{"formula": "(1 1 0) GaSb surface", "case": "slab thickness = 17.3 Å", "xc": "DFT-HSE06", "conduction band minimum below the vacuum level [eV]": 3.75, "measured": "electron affinity = 4.06 eV (single crystal, (110) face, photoelectric threshold minus gap)"}
{"formula": "TaNbAl6", "sg": "Cmmm", "case": "under -0.75% of biaxial strain in the (010) plane ({001} on the underlying tetragonal axes)", "xc": "DFT-PBEsol", "unit-cell parameter a [Å]": 5.370, "unit-cell parameter b [Å]": 8.559, "length of lattice vector c [Å]": 5.370}
{"formula": "cubic HgTe", "sg": "F-43m, #216", "xc": "PBE+D4", "compression modulus [GPa]": 40, "measured": "bulk modulus = 44 GPa (zincblende)"}
{"formula": "(11-20) TaPbSe2 surface", "sg": "P-6m2, #187", "case": "slab thickness = 5.2 Å", "xc": "DFT-PBE", "work function φ [eV]": 4.40}
{"formula": "Mo2CuNiAl8", "sg": "P4/mmm, #123", "xc": "DFT-PBEsol", "density of states within about 0.4 eV of the Fermi energy [states/eV per atom]": 0.196}
{"formula": "Fe2P-type Pd2Si", "xc": "DFT-PBEsol", "theoretical band gap Eg [eV]": 0.00, "measured": "band gap = 0 eV (a metal, no gap)"}
{"formula": "(0 0 1) Ni2Cu3 surface", "sg": "Immm, #71", "case": "slab thickness = 6.3 Å", "xc": "PET-OMat-S (machine-learned potential)", "specific surface energy [J/m²]": 2.42}
{"formula": "C15 HfZn2", "sg": "Fd-3m, #227", "case": "molybdenum at the hafnium position, 1-in-8 replacement", "xc": "DFT-r2SCAN", "unit-cell parameter a [Å]": 7.229, "average distance from the dopant site to its 16 nearest neighbors [Å]": 2.986, "atomic volume change ΔΩ/Ω0 [%]": -1.901}
{"formula": "α-Zr", "sg": "P63/mmc", "xc": "TPSS", "density of states within about 0.4 eV of the Fermi energy [states/eV per atom]": 1.104}
{"formula": "ordered Hf0.4Zr0.6N", "sg": "C2/m, #12", "xc": "DFT-PBE", "density of states within about 0.4 eV of the Fermi energy [states/eV per atom]": 0.326}
{"formula": "ZrTiB4", "sg": "Immm", "xc": "DFT-PBE", "average nearest-neighbor distance around Zr (CN = 12) [Å]": 2.478}
{"formula": "Sb2SeTe2", "sg": "R-3m, #166", "case": "2D form, 3 layers thick", "xc": "HSEsol", "remark": "doubtful", "ionization potential [eV]": 4.86}
{"formula": "(11-20) ordered Si0.5Ge0.5 surface", "sg": "P-3m1, #164", "case": "hydrogen-terminated film, 7.9 Å thick", "xc": "DFT-HSE06", "ionization potential [eV]": 5.16}
{"formula": "Al3GaN4", "sg": "Pm-3m", "case": "Ti substituting for Ga, 1 in 4", "xc": "DFT-PBEsol", "theoretical largest spacing between adjacent energy levels near the Fermi level [eV]": 2.642, "theoretical gap between the highest occupied and lowest unoccupied levels [eV]": 0.000, "measured": "Al3GaN4 (alloy, P63mc): band gap = 5.2 eV (film, doped, 295 K, photoluminescence)"}
{"formula": "CoAl3", "sg": "P4/mmm, #123", "case": "neutral aluminum monovacancy (13-fold site), 32-atom supercell", "xc": "DFT-PBE", "density of states within about 0.4 eV of the Fermi energy [states/eV per atom]": 0.508}
{"formula": "rutile-type SiO2", "case": "aluminum at the silicon position, 1-in-8 replacement", "xc": "PBEsol+D3", "theoretical largest spacing between adjacent energy levels near the Fermi level [eV]": 4.935, "theoretical gap between the highest occupied and lowest unoccupied levels [eV]": 0.000, "measured": "undoped SiO2 (P42/mnm): optical gap = 8.75 eV (single crystal, 290 K, optical absorption threshold)"}